First-principles data

SnCd4GeSi2N8 [P1, No. 1] by DFT-PBEsol => hole mass (harmonic mean over directions) 1.204 m_e
HfZrN2 [P-3m1] by MACE-MPA-0 (machine-learned potential) => elastic constant C44 123.7 GPa, Poisson's ratio (Hill average) 0.254, longitudinal speed of sound in a polycrystal 6.588 km/s, transverse speed of sound in a polycrystal 3.783 km/s, elastic Debye temperature 546.9 K
MgCO3 [R-3c, No. 167], cell parameters taken from MgSiO3 by DFT-PBEsol => shear modulus (Hill average) 83.31 GPa, Young's modulus (Hill average) 213.4 GPa, Poisson's ratio (Hill average) 0.281, longitudinal speed of sound in a polycrystal 9.066 km/s, transverse speed of sound in a polycrystal 5.005 km/s; vs measured: unstrained MgCO3 (R-3c): shear modulus 68 GPa (Voigt-Reuss-Hill average of ultrasonic constants); unstrained MgCO3 (calcite type, R-3c): transverse speed of sound 4.751 km/s (298 K, Hill average of single-crystal stiffnesses, ultrasonic pulse); unstrained MgCO3 (magnesite, R-3c): Young's modulus 169.7 GPa, Poisson's ratio 0.247, longitudinal speed of sound 8.2 km/s
HgCuAgI4 [P222, No. 16], biaxially strained by +1.6% in the (100) plane by GFN1-xTB (tight binding) (remark: without LO-TO splitting) => top optical phonon 176 cm-1
AlGa2ScO6 [R3, No. 146], R3 site ordering, fraction of unlike pairs = 54% by SevenNet-l3i5 (machine-learned potential) => elastic constant C44 77.13 GPa, highest zone-centre vibration of the computed cell 680.0 cm⁻¹, energy relative to the R3 order with 46% unlike pairs -3.233 meV/atom
Sn4S3SeTe4 [P3m1, No. 156], under +3.6% shear between [11-20] and [1-100] by PBE+D3(BJ) => mean distance to the nearest neighbour 2.754 Å, shortest distance from Te to its first shell of neighbours 2.922 Å, longest distance from Te to its first shell of neighbours 2.944 Å
Al3NPAs [P3m1, No. 156], biaxially strained by +2% in the (0001) plane by MACE-MPA-0 (machine-learned potential) => volume 18 Å³/atom
Sn4S5Se3 [Cm], -3.6% uniaxial strain along [010], other dimensions held by DFT-PBEsol => theoretical smallest direct gap 0.239 eV; vs measured: unstrained SnS1.25Se0.75 (alloy, P-3m1): optical gap 1.71 eV (300 K, piezoreflectance)